First-principles data

At the MACE-MPA-0 (machine-learned potential) level, BaO₂SSn (P4/mmm) shows an average volume per atom of 18.6 Å³ per atom.
According to PET-MAD-S 1.6 (machine-learned potential), Ge₂MoNbSi₆W₂ (Pm) (biaxially strained by +1% in the (001) plane) has an average volume per atom of 14.2 Å³ per atom.
According to MACE-MPA-0 (machine-learned potential), O₉Pb₃Sn₂Ti (Pm) (biaxially strained by +1.6% in the (001) plane) has an average volume per atom of 14.2 Å³ per atom.
At the r2SCAN+rVV10 level, Al₃As₂P (P3m1) shows an average volume per atom of 21.9 Å³ per atom.
According to MACE-MPA-0 (machine-learned potential), ordered FeGe₀.₅Si₀.₅ (P6̄m2) (biaxially strained by +2% in the (0001) plane) has an average volume per atom of 13.9 Å³ per atom.
At the DFT-PBEsol level, AlLaS₃ (I4̄m2) shows an average volume per atom of 25.4 Å³ per atom.
At the PET-OMat-S (machine-learned potential) level, N₂OTi₂ (Cc) shows an average volume per atom of 10.6 Å³ per atom.
At the PBE+D3(BJ) level, 3R-Se₂W (R3m) shows an average volume per atom of 19.8 Å³ per atom. Experiment gives Se2W (P63/mmc) a volume of 20.15 Å³/atom (diffraction).
At the MACE-MPA-0 (machine-learned potential) level, LiNb₂O₅ (Cmcm) shows an average volume per atom of 13.1 Å³ per atom.
According to MACE-MPA-0 (machine-learned potential), AgCu₄Pt (Pm) (biaxially strained by +1% in the (001) plane) has an average volume per atom of 13.8 Å³ per atom.
According to rev-vdW-DF2, NPTi₂ (R3̄m) has an average volume per atom of 12.3 Å³ per atom.
According to DFT-PBEsol, As₄K₃Li₆Na₃ (Cm) has an average volume per atom of 25.9 Å³ per atom.